DFT results

monoclinic copper gallium diselenide (Pm, monoclinic), pressure: 0.5 GPa
functional: rVV10
remark: without LO-TO splitting
highest-frequency Γ mode without LO–TO splitting: 247 cm^-1
measured: CuGaSe2 (I-42d) at ambient pressure: highest zone-centre phonon = 257 cm⁻¹ (polarised infrared reflectivity)

SrCaZnAs2 (Cmc21), +0.8% biaxial strain in the (100) plane
functional: DFT-r2SCAN
remark: without LO-TO splitting
highest-frequency Γ mode without LO–TO splitting: 253 cm^-1

cubic PdPtTi6 (Pm-3, cubic), (110)-plane biaxial strain: +2.25%, cell clamped out of plane
functional: DFT-HSE06
remark: without LO-TO splitting
highest-frequency Γ mode without LO–TO splitting: 287 cm^-1

cubic Co2InSc (Fm-3m, cubic)
functional: DFT-HSE06
remark: without LO-TO splitting
highest-frequency Γ mode without LO–TO splitting: 272 cm^-1